Experiment gives ScAlO3 (perovskite, Pnma) a shear modulus of 140 GPa (isotropic aggregate).
Task: estimate the SevenNet-0+D3(BJ) (machine-learned potential) result for ScAlO3 [R3c].
Answer: Hill shear modulus 97.51 GPa, Young's modulus E in the Hill approximation 250.2 GPa, elastic stiffness coefficient c11 364.8 GPa, elastic stiffness coefficient c12 169.3 GPa, elastic stiffness coefficient c13 114.7 GPa and elastic stiffness coefficient c33 250.7 GPa

Q: What does PET-OMat-S (machine-learned potential) give for YAgO3 [P63cm]?
A: The volume is 14.0 Å3/atom.

Q: What does PBE+U give for Co2SnPO7 [Cm]?
A: The cell length a is 6.632 Å, the b-axis lattice constant is 8.069 Å, the c lattice constant is 5.419 Å and the interaxial angle β in the conventional cell is 108.9 deg.

Task: estimate the PBE+D3(BJ) result for indium gallium selenide (InGaSe2) [R3m] ((0001) biaxial strain, ε = +1%).
Answer: volume 27.1 Å3/atom

Task: estimate the DFT-PBEsol result for zirconium cobalt germanide (ZrCo6Ge6) [P6/mmm] ((0001) biaxial strain, ε = +3%).
Answer: N(E) within ~0.4 eV of EF 0.788 states/eV per atom

Q: What does DFT-PBEsol give for 4H-germanium ((0001) biaxial strain, ε = -2%) (remark: doubtful)?
A: The E_strained − E_unstrained is 9.670 meV atom⁻¹.

In experiments on Co (P63/mmc), the volume is 11.08 Å³/atom (diffraction).
Q: What does MEAM (force field) give for hcp Co [P63/mmc]?
A: The volume is 11.1 Å3/atom.

Task: estimate the r²SCAN+rVV10 result for niobium tin sulfide (NbSn2S6) [P-3m1] (pressurized to 3 GPa).
Answer: volume 20.3 Å3/atom

Q: What does DFT-PBE give for Ca2 O6 Sn1 Te1 [C2/m] (constrained to the Ca2TiTeO6 lattice)?
A: The average nearest-neighbour interatomic distance is 2.110 Å and the ⟨d⟩ from the Sn site to its 6 NNs is 2.064 Å.

Q: What does PBE0 give for CsCrP2Se7 [C2] (+0.5% uniaxial strain along [100])?
A: The theoretical band gap Eg is 2.83 eV.

Q: What does rev-vdW-DF2 give for barium tin oxide (BaSnO2) [P4mm]?
A: The orientationally averaged effective hole mass (harmonic average) is 0.977 m₀, the Hill shear modulus is 26.98 GPa, the Young's modulus E in the Hill approximation is 70.43 GPa, the elastic stiffness coefficient c11 is 100.6 GPa and the elastic stiffness coefficient c12 is 82.43 GPa.

Task: estimate the DFT-PBE result for Fe2Ga3Al3 [P2/m] (+1.5% biaxial strain in the (001) plane, other dimensions held) (remark: doubtful: the k-points may have missed a band edge, or a crossing of bands).
Answer: average electron effective mass 1.11 m₀

Task: estimate the PET-OMAD-S (machine-learned potential) result for Mg6 S3 Se1 Te2 [P31m].
Answer: volume 26.3 Å3/atom

Task: estimate the r²SCAN+rVV10 result for molybdenum tin telluride (Mo3SnTe8) [P-6m2].
Answer: density ρ 7.310 g cm⁻³, average nearest-neighbour interatomic distance 2.814 Å, cell length a 3.582 Å, c lattice constant 29.19 Å and ⟨d⟩ from the Te site to its 3 NNs 2.814 Å

Q: What does PET-MAD-S 1.6 (machine-learned potential) give for gold indium oxide (AuInO2) [R-3m]?
A: The volume is 14.8 Å3/atom.

Q: What does DFT-PBEsol give for magnesium zinc oxide (Mg3Zn5O8) [Cm] ((100) plane strained biaxially by -2.25%, remaining dimensions unchanged)?
A: The average nearest-neighbour interatomic distance is 1.940 Å, the shortest bond length from Zn to its first coordination sphere is 1.938 Å and the largest Zn–ligand distance in the first coordination shell is 1.960 Å.

Q: What does DFT (r2SCAN) give for lanthanum scandium tantalum selenide (LaScTa2Se8) [Cm]?
A: The theoretical band gap Eg is 0.76 eV.

Task: estimate the DFT-PBE result for hafnium titanium sulfide (HfTiS4) [I-4m2] ((100) biaxial strain, ε = +1%).
Answer: E_strained − E_unstrained 1.442 meV atom⁻¹ and average in-plane stress (tensile positive) 1.000 GPa

Q: What does PET-OMAD-S (machine-learned potential) give for the Cu-Ga-Sn compound Cu6GaSn [Pmm2] ((001) biaxial strain, ε = +1.6%)?
A: The E_strained − E_unstrained is 3.309 meV atom⁻¹ and the average in-plane stress (tensile positive) is 2.500 GPa.

When AlN (P63mc) is measured, the volume is 10.43 Å³/atom (diffraction).
Task: estimate the PET-OMAD-S+D3(BJ) (machine-learned potential) result for wurtzite AlN [P63mc].
Answer: volume 10.3 Å3/atom

In the lab, unstrained SiO2 (P3221) shows a volume of 12.55 Å³/atom (diffraction).
Task: estimate the Vashishta (force field) result for low quartz (silica) ((0001) biaxial strain, ε = -2%).
Answer: volume 12.2 Å3/atom

Q: What does DFT-PBE give for C1 Ge1 Si1 Sn1 [P3m1]?
A: The N(E) within ~0.2 eV of EF is 0.057 states/eV per atom.

Q: What does PET-MAD-S 1.6+D3(BJ) (machine-learned potential) give for o-hafnium oxide [Pca21] ([010] axis strained uniaxially by -0.8%)?
A: The E_strained − E_unstrained is 0.777 meV atom⁻¹ and the axial stress under uniaxial loading (tensile positive) is -2.772 GPa.

Q: What does DFT-PBE give for the Fe-Co-Ni compound FeCoNi2 [Fm-3m]?
A: The N(E) within ~0.2 eV of EF is 1.838 states/eV per atom, the average vF is 1.928 10⁵ m/s, the DOS spin polarization near EF is -82.73 % and the largest local magnetic moment (spin contribution) is 2.824 Bohr magnetons.

Q: What does DFT (LDA) give for Ti4Al2CN [P-3m1]?
A: The total DOS at the Fermi energy is 0.498 states/eV per atom.

Q: What does PET-OMAD-S (machine-learned potential) give for W2CAl [R-3m]?
A: The elastic stiffness coefficient c11 is 209.8 GPa, the elastic stiffness coefficient c12 is 195.1 GPa, the elastic stiffness coefficient c13 is 183.9 GPa, the elastic stiffness coefficient c33 is 396.1 GPa and the elastic stiffness coefficient c44 is 0.06 GPa.

Q: What does DFT (LDA) give for O3 Pb2 S1 Sr2 [Fmm2]?
A: The theoretical band gap Eg is 0.58 eV.

Task: estimate the HSE06@PBE result for Ge2 O6 Sn1 [C2/c] ((001) biaxial strain, ε = +1%).
Answer: theoretical band gap Eg 3.99 eV

Q: What does hybrid DFT (HSE06) give for Mg2CdZn2O5 [R3m] (+3% uniaxial strain along [0001], other dimensions held)?
A: The theoretical direct band gap is 1.997 eV.

In experiments on KC (I41/acd), the volume is 26.00 Å³/atom (diffraction).
Q: What does PET-OMat-S (machine-learned potential) give for potassium carbide (KC) [I41/acd]?
A: The volume is 26.9 Å3/atom.

Task: estimate the DFT-PBEsol result for C2 Si1 Zr1 [P3m1] (25% unlike-species pairs, P3m1 ordering).
Answer: density ρ 4.520 g cm⁻³ and average nearest-neighbour interatomic distance 1.980 Å

Task: estimate the DFT (LDA) result for KHF2 (potassium bifluoride) [I4/mcm] ((110) biaxial strain, ε = +2.4%).
Answer: E_strained − E_unstrained 2.334 meV atom⁻¹ and average in-plane stress (tensile positive) 1.746 GPa